crystal, symmetry, system, observed, theory, remark, result
AISe, "R-3m, no. 166", -, -, DFT-LDA, -, DOS within ~0.2 eV of EF 0.376 states/eV per atom; Fermi velocity averaged over the Fermi surface 4.707 10⁵ m/s
ZnPdCuSn, "I-4m2, no. 119", -, -, GGA-PBEsol, without LO-TO splitting, maximum zone-center phonon frequency (no LO-TO splitting) 190 cm^-1
LiBaAgVSe4, "I-4, no. 82", -, -, r²SCAN, -, wavenumber of the lowest-lying optical phonon at the Brillouin zone centre (negative if imaginary) 38.42 cm^-1
W2NbSb, P42/mmc, -, -, HSE, -, DOS within ~0.2 eV of EF 0.426 states/eV per atom
MgHgS2, P-4m2, -, -, GGA-PBEsol, without LO-TO splitting, maximum zone-center phonon frequency (no LO-TO splitting) 346 cm^-1
SnSi2Ge3, P3m1, -, -, r²SCAN, -, volume per atom 23.7 Å³/atom
HfNi2Cu, "I4/mmm, no. 139", -, -, MACE-MPA-0 (machine-learned potential), without LO-TO splitting, maximum zone-center phonon frequency (no LO-TO splitting) 199 cm^-1
Zr3Co, "Cmcm, no. 63", -, volume = 19.83 Å³/atom (diffraction), HSE, -, volume per atom 19.8 Å³/atom
ScPtIn, "P-62m, no. 189", -, -, vdW-DF-cx, -, DOS within ~0.2 eV of EF 0.676 states/eV per atom
YScIn2N4, "Pmm2, no. 25", -2% uniaxial strain along [001], -, GGA-PBEsol, -, calculated lowest direct bandgap 1.742 eV
Fe4Ir, "I4/m, no. 87", -, -, GAM, -, volume per atom 12.8 Å³/atom
TaTiRu6, "P4/mmm, no. 123", -, -, GGA-PBEsol, -, resistivity ρ at 300 K 21.8 μΩ·cm
magnesium hafnate, "R3c, no. 161", -, -, HSE, -, calculated lowest direct bandgap 6.933 eV
Ga2AlAs3, I-4m2, -, -, DD-RSH-CAM, -, calculated band gap 1.70 eV
NaZr2BiTe2, "R-3m, no. 166", at 1.5 GPa, -, rMS-RPBEl, -, DOS within ~0.2 eV of EF 0.373 states/eV per atom
Ba2CaScSb2, "P-4m2, no. 115", -, -, GGA-PBEsol, without LO-TO splitting, maximum zone-center phonon frequency (no LO-TO splitting) 213 cm^-1
Zr2AgIn, "P4/mmm, no. 123", -, -, DFT-LDA, -, DOS within ~0.2 eV of EF 0.749 states/eV per atom; Fermi velocity averaged over the Fermi surface 3.847 10⁵ m/s
ZrMoN, "P4/nmm, no. 129", at 12 GPa, -, GGA-PBEsol, -, DOS within ~0.2 eV of EF 0.407 states/eV per atom
Zr3GeO8, "P-43m, no. 215", -, -, PBE0, -, calculated lowest direct bandgap 6.513 eV
Ag2CdSiSSe3, "Cm, no. 8", -, -, HSE12, -, calculated band gap 1.80 eV
Fe2Pt, "Cmmm, no. 65", on the lattice of Fe2Co, -, r²SCAN, -, DOS within ~0.2 eV of EF 0.770 states/eV per atom; DOS spin polarization near EF -71.75 %; largest on-site spin moment 2.971 Bohr magnetons
Cs3RbBr8, "Cm, no. 8", -, -, GGA-PBEsol, -, polycrystalline shear wave velocity 0.935 km/s; elastic-constant Debye temperature TD 89.17 K
BaSeBr, Immm, -, -, r²SCAN, -, volume per atom 37.0 Å³/atom
GeSi9, I-4, -, -, GGA-PBEsol, -, c13 60.56 GPa; c33 153.1 GPa; c44 73.14 GPa; Poisson's ratio (Hill) 0.228; Vickers hardness (empirical model) 9.187 GPa; longitudinal acoustic velocity (polycrystalline average) 8.049 km/s